- rhombohedral GdTlTe2 (#166): PBEsol+SOC net spin moment 1.74 μ_B/atom
- Ta2AlC MAX phase(10-10) surface, 10.6 Å thick: r²SCAN+SOC work function φ 4.23 eV
- tetragonal Zr4CrZn3(110) surface (#123), 4.6 Å thick: GGA-PBEsol work function φ 4.02 eV
- tetragonal LaRu2Zn2C (#123): r²SCAN unit-cell parameter a 4.112 angstrom, c lattice constant 5.619 angstrom
- ZnIn2SnAs4 (I-42m), Te substituting for As, 1 in 16: HSE calculated largest eigenvalue gap in the neighborhood of the Fermi level 0.373 eV, calculated energy gap between occupied and unoccupied states 0.000 eV
- cubic NbO (#221), Nb-site Co, site fraction 1/12: HSEsol density of electronic states g(E) within roughly 0.4 eV on either side of the Fermi level 0.259 states/eV per atom, degree of spin polarisation around E_F 9.62 %, M_tot per cell 2.543 μB, maximum site-projected spin moment 2.124 μB
- Pd5Se (C2/m), (010) surface, 8.7 Å film: r²SCAN+D3(BJ) γ_surf 1.53 J m⁻²
- MgB2GeO6 (R-3), Sb substituting for Mg, 25% Sb: r²SCAN unit-cell parameter a 4.646 angstrom, c lattice constant 14.86 angstrom, avg. dopant–NN distance (6 neighbors) 2.274 angstrom, lattice volume change on a per-atom basis 6.470 %
- trigonal GaAl2N3 (#157), neutral missing N atom (next to 4 Al), 36-site supercell: HLE17 M_tot per cell 1 μB, maximum site-projected spin moment 0.072 μB
- orthorhombic ordered In0.4Al0.6Sb (#44): HSE unit-cell parameter a 4.466 angstrom, unit cell dimension b 22.34 angstrom, c lattice constant 6.308 angstrom, density ρ 4.850 g cm⁻³, average nearest-neighbor distance 2.697 angstrom, minimum nearest-neighbour distance 2.663 angstrom
- rhombohedral ZnPbF6 (#148): PET-MAD-S 1.6 (machine-learned potential) cell volume per atom 13.9 Å³ per atom [observed: volume 13.86 Å³/atom (diffraction)]
- LiInSi2O6 clinopyroxene(001) surface, 5.1 Å thick: vdW-DF (remark: doubtful: it includes the strain energy of another functional's geometry) γ_surf 1.29 J m⁻²